{"formula": "NaIO2H2", "sg": "Cmcm", "case": "on the lattice of NaIO2F2", "xc": "GGA-PBEsol", "computed smallest direct gap [eV]": 2.536}
{"formula": "beta-GaSe", "sg": "P63/mmc", "case": "-0.75% biaxial strain in the (0001) plane", "measured": "unstrained GaSe (P63/mmc): band gap 2.0 eV", "xc": "DFT-LDA", "computed band gap [eV]": 0.8}